| Crystal | Symmetry | System | Method | Result | observed |
|---|---|---|---|---|---|
| C1 Y1 | C2/m, no. 12 | neutral hydrogen interstitial, cell size N_atoms = 24 | vdW-DF3-opt2 | electronic density of states near the Fermi level (within about 0.4 eV) 0.488 states/eV per atom | - |
| C1 Cr1 N3 Ti3 | R3m, no. 160 | titanium-site tin (site 1 of 3), x_Sn = 16.7% | HSEsol | net magnetic moment of the simulation cell (spin only) 5.018 μB; largest on-site spin moment 2.483 μB | - |
| BaSrGa4Te8 | C222 | - | vdW-DF3-opt2 | SrGa2Te4–BaGa2Te4 mixing energy (Cccm endmembers as reference) 1.378 meV per atom | - |
| Al1 Ga2 Sb3 | P63mc, no. 186 | - | PBEsol | theoretical VBM–CBM gap 0.21 eV | - |
| In2 Ni1 Y1 | Cmcm, no. 63 | nickel-site manganese, substituted fraction x = 1/8 | HSE06 | electronic density of states near the Fermi level (within about 0.4 eV) 0.357 states/eV per atom; spin polarisation near the Fermi level -7.05 %; net magnetic moment of the simulation cell (spin only) 3.907 μB; largest on-site spin moment 4.320 μB | - |
| ilmenite-type CaSnO3 | - | - | LDA | atomic volume 13.0 Å³/atom | volume 13.29 Å³/atom (diffraction) |
| Mo1 P2 | Cmc21, no. 36 | molybdenum-site gold, substituted fraction x = 1/12 | PBEsol | substitutional energy 3.98 eV | - |
| Ge3 S1 Se1 Sn1 Te2 | P1, no. 1 | - | PBEsol | Debye temperature (elastic) 244.7 K | - |
| PbSnSe2 | R-3m | Cl substituting for Se (next to 6 Pb), 1 in 16 | r2SCAN | unit cell dimension a 4.318 angstrom; doped-site bond distance d_avg, averaged over the 6 nearest neighbours 3.160 angstrom; atomic volume change ΔΩ/Ω_0 0.419 % | - |
| Cr5Al | P4/mmm | (110) surface, 4.1 Å film | PBEsol | WF 4.86 eV | - |
| Br3 K1 Sn1 | Cmcm, no. 63 | (100) slab, film thickness 6.4 Å | r2SCAN | CBM depth below vacuum 2.84 eV | - |
| Cu2 P1 Se4 | I-42m, no. 121 | (101) slab, film thickness 9.7 Å | HSE06 | theoretical VBM–CBM gap 0.00 eV | - |
| Ca8BiAs3O2 | Amm2 | - | r2SCAN | average electron effective mass 0.28 m₀ | - |
| S1 Se5 Ti2 | Pm, no. 6 | - | GFN1-xTB (tight binding) | electronic density of states near the Fermi level (within about 0.4 eV) 0.533 states/eV per atom | - |
| Y3Ir2In4 | P-6 | neutral Ir-on-Y antisite, 27-atom cell | r2SCAN | average outward displacement of the defect's nearest neighbors -0.109 angstrom; maximum host-atom displacement 0.592 angstrom | - |
| Nb2CuCS2 | P3m1 | (11-20) surface, 8.3 Å film | PBEsol | WF 4.60 eV | - |